Computed values

At the CHGNet 0.3.0+D3(BJ) (machine-learned potential) level, In₅Ga₃As₅Sb₃ in No. 160 (+1.2% (0001) biaxial strain) (remark: doubtful: it relaxed to a cell whose proportions differ from the given one's by over 8%) shows a mean atomic volume of 28.1 Å^3/atom.

At the MACE-MPA-0 (machine-learned potential) level, Ag2AlGaGeO6 in C2 shows a mean atomic volume of 12.9 Å^3/atom.

According to r2SCAN+D4, thiourea (CH4N2S) in Pnma (at 8 GPa) has a mean atomic volume of 8.0 Å^3/atom. Experiment gives CH4N2S (Pnma) at ambient pressure a volume of 11.27 Å³/atom (diffraction).

According to DFT-HSE06, Ti₅Mg₃ in No. 65 has a mean atomic volume of 18.4 Å^3/atom.

According to rev-vdW-DF2, In₇GaSe₄S₄ in No. 156 (+0.75% uniaxial deformation along [0001]) has a mean atomic volume of 27.9 Å^3/atom.

According to DFT-HSE06, Cu2Mn2TeO6 in C2/m (remark: not the ground state) has a mean atomic volume of 14.0 Å^3/atom.

At the SOGGA level, Cu2PbSeS2 in Cc shows a mean atomic volume of 21.3 Å^3/atom.

At the HSE06+D3 level, elemental nitrogen in No. 71 (6 GPa) shows a mean atomic volume of 13.8 Å^3/atom.

According to DFT-r2SCAN, BaPtIrSi₂ in No. 119 has a mean atomic volume of 21.2 Å^3/atom.

At the MACE-MPA-0 (machine-learned potential) level, CsK₂AsO₄ in No. 121 (-1% uniaxial deformation along [110]) shows a mean atomic volume of 21.3 Å^3/atom.

At the DFT-r2SCAN level, MgInAsSe in No. 160 shows a mean atomic volume of 27.7 Å^3/atom.

According to DFT-PBEsol, CuCoP₂O₇ in No. 5 (8 GPa) has a mean atomic volume of 10.1 Å^3/atom. Experimentally, CuCoP2O7 (P1) at ambient pressure has a volume of 10.79 Å³/atom (293 K, diffraction).

At the DFT-PBEsol level, Mo₄N₃ in No. 139 shows a mean atomic volume of 10.7 Å^3/atom.

At the DFT-r2SCAN level, GaFe in No. 221 (remark: doubtful: it relaxed to a cell whose proportions differ from the given one's by over 8%) shows a mean atomic volume of 12.9 Å^3/atom. In the lab, GaFe (R-3m) shows a volume of 13.33 Å³/atom (diffraction).

At the PET-OMat-S (machine-learned potential) level, Cd₂YPt in No. 63 shows a mean atomic volume of 22.3 Å^3/atom.

According to DFT-PBEsol, Ca2Ag2Ni7Au in Pm has a mean atomic volume of 14.2 Å^3/atom.